Computed values

[vdW-DF-cx] 1T-PtS2 (P-3m1), +3.38% shear strain between [1-100] and [0001] (remark: doubtful: it relaxed to a cell whose proportions differ from the given one's by over 8%): strain energy per atom = 3.026 meV/atom, τ_shear = 1.634 GPa
[DFT-PBEsol] FePt2Ni (P4/mmm), uniaxial strain ε = +1% along [100] (remark: doubtful): average v_F = 3.109 10⁵ m/s
[DFT-PBEsol] beta-mercuric sulfide, +1.5% (001) biaxial strain: strain energy per atom = 1.348 meV/atom, mean in-plane normal stress in the tension-positive convention = 0.591 GPa
[SCAN] ordered TiSn0.5Si0.5O4 (Imm2): calculated direct band gap = 2.072 eV
[DFT-PBEsol] Fe6PtNi2 (P-3m1): unit cell dimension a = 2.559 Å, c-axis lattice parameter = 18.69 Å, crystal density = 10.15 g/cm^3, mean NN distance = 2.504 Å
[GW (G₀W₀@HSE06)] HfSi5N8 (I-4): calculated direct band gap = 5.246 eV
[MACE-MPA-0 (machine-learned potential)] La2RhIn4Ge2 (I4/mmm): C44 = 30.04 GPa, VRH Poisson's ratio = 0.275, polycrystalline P-wave velocity = 3.824 km/s, shear sound speed (polycrystalline) = 2.130 km/s, Debye temperature from elastic wave velocities = 242.0 K
[MACE-MPA-0 (machine-learned potential)] CaAuGa (Pnma), sheared by +5.4% between the [001] and [100] axes: strain energy per atom = 3.825 meV/atom, τ_shear = 1.044 GPa
[DFT-PBEsol] LiFeHfTiO6 (R3): mean atomic volume = 10.6 Å³/atom
[DFT-PBEsol] SiC (P3m1), -1% biaxial strain in the (11-20) plane: mean atomic volume = 10.2 Å³/atom [measured: unstrained SiC (R3m): volume 10.33 Å³/atom (diffraction)]
[DFT-HSE06] Te (tellurium) (R-3), at 0.5 GPa: calculated direct band gap = 1.295 eV [measured: Te (P3121) at ambient pressure: band gap 0.33 eV]
[DFT-r2SCAN] ordered Cd0.25Hg0.25Zn0.5Te (Pm): isotropic shear modulus μ (Hill approximation) = 18.95 GPa, VRH Young's modulus = 49.78 GPa, VRH Poisson's ratio = 0.313, polycrystalline P-wave velocity = 3.333 km/s, shear sound speed (polycrystalline) = 1.738 km/s